crystal	symmetry	case	theory	remark	result	measured
PtPdTe2Se2	P2_1/c	(010) face, slab thickness = 6.5 Å	DFT-HSE06	-	computed E_g (direct) 0.907 eV	-
MgCd4Se2Te3	Cm	(010) surface, 4.5 Å film	DFT-r2SCAN	-	computed E_g (direct) 2.544 eV	-
CdClI	P2_1/m	-	HISS	-	computed E_g (direct) 3.995 eV	-
Cs4ZnAs2	R-3m	(11-20) face, slab thickness = 6.2 Å	HISS+SOC	-	computed E_g (direct) 0.988 eV	-
yttrium bromide	R-3	nanosheet, 3-layer-thick film	HISS	-	computed E_g (direct) 5.843 eV; m_h* (harmonic average over directions) 4.340 m0	-
InClBr2	P1	nanosheet, thickness 1 layer	HSE06+D3	-	computed E_g (direct) 4.581 eV	-
bismuth selenide	R-3c	(0001) face, slab thickness = 6.5 Å	HSEsol	-	computed E_g (direct) 1.460 eV	bulk Bi2Se3 (rhombohedral, R-3m): band gap = 0.3 eV (single crystal)
SbTeSe	C2/m	-	MS2	-	computed E_g (direct) 0.497 eV	-
Tl2TiO3	Pnma	-	DFT-HSE06	doubtful: the cells may differ in a second way, such as a distortion that only some of them made, so their differences needn't come from the stated change	computed E_g (direct) 2.214 eV	-
Ga5PAs4	Imm2	(100) surface, 4.0 Å film	DFT-r2SCAN	-	computed E_g (direct) 1.965 eV	bulk Ga5PAs4 (alloy, F-43m): band gap = 1.62 eV (300 K)
SrAgBi	F-43m	(110) face, slab thickness = 5.0 Å	DFT-HSE06	-	computed E_g (direct) 0.807 eV	-
Rb2BaSn2Se4	C2/m	(010) surface, 8.5 Å film	DFT-PBEsol	-	computed E_g (direct) 1.298 eV	-
PoBiBr	P3m1	nanosheet, 2-layer-thick film	HSE06+D3(BJ)	-	computed E_g (direct) 0.910 eV	-
TiMnCoGe	F-43m	-	HSE03	-	computed E_g (direct) 1.290 eV	-
Y2CS	P6_3/mmc	(11-20) face, slab thickness = 5.5 Å	DFT-PBEsol	-	computed E_g (direct) 0.189 eV	-
PbClI	P3m1	nanosheet, 4-layer-thick film	DFT-HSE06	-	computed E_g (direct) 3.304 eV	-